Calculated properties

Within evGW0@r²SCAN, MgS (P4$_{2}$/mnm) is found to have a computed lowest direct bandgap of 5.467 eV. Within HSE06, Sr4ZrPb3O12 (P-1) is found to have a computed lowest direct bandgap of 2.288 eV. Within MS-B86bl, AlBN2 (Cm) (+0.75% biaxial strain in the (001) plane) is found to have a computed lowest direct bandgap of 3.841 eV. GaAl$_{4}$N$_{5}$ (Immm) ([010] axis strained by +3%, remaining dimensions unchanged) was studied in HSE06, where its computed lowest direct bandgap equals 4.821 eV. Sn$_{2}$Pb$_{2}$S$_{2}$TeSe (Pm) (uniaxially strained by +2.4% along [100]) was studied in r²SCAN+rVV10, where its computed lowest direct bandgap equals 1.120 eV. Within PBEsol, rutile MgF$_{2}$ is found to have a computed lowest direct bandgap of 6.915 eV. Experiment gives it an optical gap of 11.8 eV (single crystal). TeO$_{2}$ (Fdd2) (uniaxially strained by -1% along [010]) was studied in HSE06, where its computed lowest direct bandgap equals 5.367 eV, its elastic strain energy equals 0.613 meV atom⁻¹ and its uniaxial tensile stress (negative in compression) equals -1.174 GPa. Measurements on unstrained TeO2 (alpha-TeO2 (paratellurite), P41212) find a smallest direct gap of 3.79 eV (powder, diffuse reflectance spectroscopy). Mg$_{3}$ZnO$_{4}$ (P4/nmm) (-1.5% (001) biaxial strain) was studied in DD-RSH-CAM, where its computed lowest direct bandgap equals 7.072 eV. RbInS2 (I4/mcm) (on the lattice of KInS2) was studied in CAM-B3LYP, where its computed lowest direct bandgap equals 6.059 eV. CuCdGaS3 (Cm) was studied in HISS, where its computed lowest direct bandgap equals 2.029 eV. Pb$_{3}$Ge$_{2}$Se$_{2}$Te$_{3}$ (Imm2) was studied in TPSSh, where its computed lowest direct bandgap equals 0.896 eV. GaNbF$_{6}$ (Fm$\bar{3}$m) was studied in LDA, where its computed lowest direct bandgap equals 3.744 eV. Within HSE12, PtSe$_{2}$ (Fd$\bar{3}$m) (lattice fixed to that of PtS$_{2}$) is found to have a computed lowest direct bandgap of 1.531 eV. Within HSEsol, CsRbS2 (Imm2) is found to have a computed lowest direct bandgap of 2.935 eV. InAl$_{3}$P$_{2}$Sb$_{2}$ (C2) (lattice fixed to that of InGa$_{3}$P$_{2}$Sb$_{2}$) was studied in HSE06, where its computed lowest direct bandgap equals 1.864 eV. Ga$_{4}$PAsSb$_{2}$ (P$\bar{4}$m2) was studied in HISS+SOC, where its computed lowest direct bandgap equals 0.895 eV and its harmonic mean of the directional hole effective masses equals 0.129 m_e.